Calculated properties

Q: What does hybrid DFT (HSE06) give for Nb (Fddd)?
A: The average volume per atom is 18.2 Å³/atom.
In experiments on Nb (Im-3m), the volume is 18.07 Å³/atom (diffraction).

Q: What does DFT (PBEsol) give for Ag2SnCdCl6 (R3)?
A: The average volume per atom is 24.7 Å³/atom.

Q: What does r2SCAN+D3(BJ) give for K2ThBr6 (P-31m) (-2% uniaxial strain along [11-20])?
A: The unit-cell edge length c is 6.409 Å, the ρ is 3.688 g/cm^3, the average nearest-neighbor distance is 2.940 Å, the distance from potassium to the closest atom in its first coordination shell is 3.252 Å, the longest K–neighbour distance in the first coordination sphere is 3.272 Å and the average lateral strain is 0.648 %.

Task: estimate the DFT-LDA result for GeBi2STe3 (R3m) (remark: doubtful: it includes the strain energy of another functional's geometry).
Answer: enthalpy of formation -0.22 eV per atom

Task: estimate the DFT (r2SCAN) result for ZnInAlS4 (I-4).
Answer: average volume per atom 22.4 Å³/atom

Task: estimate the DFT (r2SCAN) result for NiTaF6 (Fm-3m) (remark: doubtful: two programs disagree under PBEsol).
Answer: density of states N(E) averaged over approximately E_F ± 0.2 eV 1.486 states/eV per atom

Task: estimate the hybrid DFT (HSE06) result for V2S3 (R-3c) (at 2 GPa).
Answer: calculated electronic band gap 0.00 eV

Q: What does HSE06+D3(BJ) give for SrSn2N2 (R-3m) (fixed CaSn2N2 cell)?
A: The calculated electronic band gap is 1.41 eV.